| formula | symmetry | system | method | remark | result | experiment |
|---|---|---|---|---|---|---|
| Mg2Sc2MoWO8 | C2/m | - | HSE | not the ground state; doubtful | hole effective mass (harmonic mean over directions) 1.643 m0 | - |
| Na₆Al₂AsP₃ | Cm, no. 8 | - | PET-OMAD-S+D3(BJ) (machine-learned potential) | - | bulk elastic modulus 27 GPa | - |
| Mo4Se3 | R-3m | - | LDA | - | atomic volume 16.6 A^3/atom | - |
| CdZn7S7Se | P3m1 | - | Hartree-Fock | - | computed lowest direct bandgap 7.885 eV | - |
| Hf2N2Se | Immm | - | HSE | - | computed lowest direct bandgap 2.946 eV | - |
| In₃GaSe₃S | R3m, no. 160 | pressure: 1 GPa | PET-OMat-S+D3(BJ) (machine-learned potential) | - | atomic volume 26.5 A^3/atom | - |
| SnGe6Si | P3m1 | - | r²SCAN | without LO-TO splitting | maximum zone-center phonon frequency (no LO-TO splitting) 367 1/cm | - |
| GaAl₂P₂As | P3m1, no. 156 | +1% [112̄0] uniaxial strain | GGA-PBEsol | - | atomic volume 21.3 A^3/atom | - |
| YAu | Cmcm, no. 63 | fixed YPd cell | HSE | - | density of electronic states g(E) within roughly 0.2 eV on either side of the Fermi level 0.595 states/eV per atom; mean magnitude of the group velocity on the Fermi surface 4.484 10⁵ m/s | - |
| SrCa3O4 | Pm-3m | +1% biaxial strain in the (001) plane | r²SCAN | - | atomic volume 14.9 A^3/atom | - |
| tetragonal PtS | - | -0.5% [100] uniaxial strain | BEEF-vdW | - | atomic volume 19.2 A^3/atom | unstrained PtS (P42/mmc): volume = 18.36 Å³/atom (diffraction) |
| Ba4BiSbO8 | Cmmm | - | GW (G0W0 from r²SCAN) | - | computed band gap 2.96 eV | - |
| Al₂Ti₄O₁₁ | P1̄, no. 2 | - | r²SCAN+D3(BJ) | - | hole effective mass (harmonic mean over directions) 4.201 m0; Voigt–Reuss–Hill shear modulus 28.70 GPa; aggregate Young's modulus Y (VRH) 71.44 GPa; VRH Poisson's ratio 0.244 | - |
| Ru₂NiAl₃ | P3̄m1, no. 164 | - | r²SCAN | - | atomic volume 12.7 A^3/atom | - |
| RbLiCdTe₂ | I4̄m2, no. 119 | - | PET-MAD-S 1.6+D3(BJ) (machine-learned potential) | - | bulk elastic modulus 21 GPa | - |
| Pd₂CuIn | P4/mmm, no. 123 | - | GGA-PBEsol | - | phonon contribution to the basal-plane electrical resistivity at room temperature 8.414 μΩ cm; phonon-limited resistivity along the c axis at room temperature 4.892 μΩ cm; electron-phonon coupling constant λ 0.135; mean free path l_e of conduction electrons at room temperature 27.57 nm | - |
| Ca₅VO₆ | C2/m, no. 12 | +2% strain along the [010] axis, no transverse cell relaxation | HSE | not the ground state | net magnetization 0.25 μB/atom | - |
| CsRb₂KS₂ | P4̄m2, no. 115 | +3.6% strain along the [100] axis, no transverse cell relaxation | GGA-PBEsol | - | lowest zone-center optical phonon frequency (negative if imaginary) 42.29 1/cm; direction-averaged optical dielectric constant 3.325; directionally averaged long-wavelength refractive index 1.823 | - |
| beta-PbO₂ | - | -1.5% [100] uniaxial strain | B3LYP | - | atomic volume 14.4 A^3/atom | unstrained PbO2 (P42/mnm): volume = 13.87 Å³/atom (diffraction) |
| In₄BP₅ | R3m, no. 160 | - | GGA-PBEsol | - | Debye temperature from elastic wave velocities 277.1 K | - |
| hcp Al | - | +0.8% [0001] uniaxial strain | EAM (force field) | - | atomic volume 17.1 A^3/atom | unstrained Al (Fm-3m): volume = 16.41 Å³/atom (diffraction) |
| YRuAl | P6̄2m, no. 189 | - | HSE | - | density of electronic states g(E) within roughly 0.2 eV on either side of the Fermi level 0.440 states/eV per atom; Voigt–Reuss–Hill shear modulus 38.27 GPa; aggregate Young's modulus Y (VRH) 103.6 GPa; elastic constant C11 159.2 GPa; elastic constant C12 83.52 GPa; elastic constant C13 106.2 GPa | - |
| InAlGa₂P₄ | Amm2, no. 38 | - | r²SCAN | - | lowest zone-center optical phonon frequency (negative if imaginary) 67.21 1/cm | - |
| Ca₂LaTaO₆ | R3̄, no. 148 | pressure: 10 GPa | r²SCAN | - | atomic volume 13.5 A^3/atom | - |
| La2FeZnO6 | R-3 | - | r²SCAN | doubtful | lowest zone-center optical phonon frequency (negative if imaginary) -54.83 1/cm | - |
| B₂NP | R3m, no. 160 | - | HSE | - | computed band gap 0.96 eV | - |
| ZrNbCB | P4/mmm, no. 123 | - | MACE-MPA-0 (machine-learned potential) | - | elastic constant C44 148.9 GPa; VRH Poisson's ratio 0.237; longitudinal acoustic velocity (polycrystalline average) 8.280 km/s; polycrystalline transverse sound velocity 4.861 km/s; Debye temperature from elastic wave velocities 682.9 K | - |
| SrSc₂HfO₆ | P3̄m1, no. 164 | - | GGA-PBEsol | - | directionally averaged long-wavelength refractive index 2.084; refractive index difference n_e − n_o 0.087 | - |
| VMo₂AlC₂ | P6₃/mmc, no. 194 | - | SevenNet-0 (machine-learned potential) | - | bulk elastic modulus 207 GPa | - |
| Ca₃S₂Se | P3̄m1, no. 164 | - | r²SCAN+D4 | - | electron effective mass 0.42 m0 | - |
| HfMo₂Si₆ | C222, no. 21 | - | HSE | doubtful: the average over energy may be far from the value at the Fermi level itself, and can even change the other way | density of electronic states g(E) within roughly 0.2 eV on either side of the Fermi level 0.134 states/eV per atom | - |
| Ag₃BiS₄ | C2/m, no. 12 | fixed Ag₃BiSe₄ cell | GGA-PBEsol | - | density of electronic states g(E) within roughly 0.2 eV on either side of the Fermi level 0.377 states/eV per atom | - |